DFT results

| formula | space group | system | measured | functional | remark | result |
|---|---|---|---|---|---|---|
| Ba4Hf2O12TiZr | No. 107 | -0.5% [100] uniaxial strain | - | PBE | doubtful | orientationally averaged effective hole mass (harmonic average) 1.245 m_0 |
| niobium mononitride (NbN) | No. 109 | - | NbN (Fm-3m): volume = 10.52 Å³/atom (diffraction) | PET-MAD-S 1.6 (machine-learned potential) | - | volume 10.9 Å³/atom |
| MoSe8W3 | No. 187 | (0001) biaxial strain, ε = +0.5% | - | PBE+D3(BJ) | - | strain component in the direction normal to (0001) -0.193 % |
| As2B4GaN3 | No. 8 | - | - | r²SCAN+rVV10 | - | orientationally averaged effective hole mass (harmonic average) 0.493 m_0 |
| zinc blende aluminium phosphide | - | (001) biaxial strain, ε = +1.5% | unstrained AlP (F-43m): static permittivity = 9.8 (300 K) | RPBE | - | total (electronic + ionic) dielectric constant 10.5 |
| Mo4Ti3 | No. 12 | - | - | PBEsol | - | density of states within about 0.2 eV of the Fermi energy 1.124 states/eV per atom |
| TiSnS4 | - | sheet, +2% biaxial strain in its plane | - | PET-OMat-S (machine-learned potential) | - | strain energy Es 7.205 meV per atom; mean normal membrane stress (tension positive) 1.486 N/m |
| GePt2Si | No. 26 | (001) biaxial strain, ε = +2% | - | PBE | - | density of states within about 0.2 eV of the Fermi energy 0.281 states/eV per atom; strain energy Es 8.732 meV per atom; average in-plane stress (σxx + σyy)/2 (tensile > 0) 4.101 GPa |
| FeNiPdPt | No. 47 | under biaxial strain of +3% in the (001) plane, other dimensions fixed | - | EAM (force field) | - | strain energy Es 26.95 meV per atom; average in-plane stress (σxx + σyy)/2 (tensile > 0) 10.36 GPa |
| 3C-carborundum | No. 216 | - | - | PBE+D3(BJ) | - | ΔE relative to P63/mmc -615.4 meV per atom |
| Nb3Se8Ta | No. 65 | - | - | PBEsol | - | density of states within about 0.4 eV of the Fermi energy 0.589 states/eV per atom |
| In2GaPSb2 | Imm2 | +5.4% shear strain between [100] and [001] | - | PBE | - | minimum optical phonon frequency ω_min at the Γ point (imaginary modes negative) 39.42 cm^-1 |
| CdTe2Zn | No. 156 | - | - | PBEsol+D3(BJ) | - | calculated min. direct gap 0.952 eV |
| Cs2I6InLi | No. 123 | - | - | WC | - | volume 40.0 Å³/atom |
| TiSiO4 | P-3m1 | - | - | PBEsol | - | conduction-band effective mass 1.24 m_0 |
| ScTaAl2As2 | F222 | - | - | PET-OMAD-S (machine-learned potential) | - | G_VRH 73.94 GPa; isotropic Young's modulus in the Voigt–Reuss–Hill (VRH) scheme 183.0 GPa; ν_VRH 0.237; longitudinal sound velocity vl (polycrystalline) 5.483 km s⁻¹; transverse sound velocity vt of the polycrystalline aggregate 3.217 km s⁻¹; θD^el 415.9 K |
| CoMn3Si4 | No. 146 | -1% [0001] uniaxial strain | - | PBE | - | strain averaged over the two transverse directions 0.233 % |
| Pt | Fm-3m | +2.4% biaxial strain in the (111) plane | unstrained Pt (Fm-3m): density = 21.46 g/cm³ (pure); unstrained Pt (fcc, Fm-3m): a = 3.91 Å (X-ray diffraction) | LDA | - | unit-cell edge length a 3.930 Å; density 21.38 g cm⁻³; mean NN distance 2.732 Å; distance from platinum to the closest atom in its first coordination shell 2.732 Å; maximum first-shell bond length around platinum 2.825 Å; strain component in the direction normal to (111) -2.699 % |
| PtSiTi | No. 216 | - | - | PET-OMat-S (machine-learned potential) | - | E_form -0.62 eV atom⁻¹ |
| CoCu3 | No. 225 | - | - | PBE | - | volume 11.8 Å³/atom |
| GeBiSbTe4 | - | sheet | - | PBE | - | unit-cell edge length a 4.323 Å; b lattice parameter 7.504 Å; mean NN distance 3.005 Å; thickness between the outermost atoms 11.00 Å; distance from tellurium to the closest atom in its first coordination shell 2.970 Å; maximum first-shell bond length around tellurium 3.260 Å |
| BaBiMnPb | No. 44 | - | - | MACE-MPA-0 (machine-learned potential) | without LO-TO splitting | highest-frequency Γ mode without LO–TO splitting 139 cm^-1 |
| Mg3O5Zn2 | No. 166 | - | - | PBE+D3(BJ)+U | - | conduction-band effective mass 0.31 m_0 |
| In2O5Zn2 | No. 194 | - | - | SevenNet-0 (machine-learned potential) | - | E_form -1.48 eV atom⁻¹ |
| zinc blende gallium bismide | - | (110) biaxial strain, ε = -1% | - | RPBE | - | volume 35.0 Å³/atom |
| W3Pt | Pm-3m | - | - | LDA | - | B0 347 GPa |
| BaO6SrZr2 | No. 121 | - | - | WC | - | conduction-band effective mass 0.71 m_0 |
| Co3Cu3Pt2 | No. 115 | +2.25% uniaxial deformation along [001], cell otherwise fixed | - | BLYP | - | total magnetic moment per atom 0.74 μB per atom |
| Ca2GaLi | No. 225 | - | - | r²SCAN | - | B0 31 GPa |
| MoN2Nb | No. 164 | - | - | PBE | - | density 8.616 g cm⁻³; mean NN distance 2.197 Å; unit-cell edge length a 2.894 Å; c-axis length 5.764 Å; avg. NN distance at the Nb site (6 neighbors) 2.225 Å |
| O4SiSn | No. 5 | (010) biaxial strain, ε = +1.2% | - | PBE+D3(BJ) | - | conduction-band effective mass 0.63 m_0 |
| NbO4Ru | No. 119 | - | - | PBEsol | - | density 6.081 g cm⁻³; mean NN distance 1.991 Å; unit-cell edge length a 3.966 Å; c-axis length 8.958 Å; avg. NN distance at the Ru site (6 neighbors) 2.029 Å |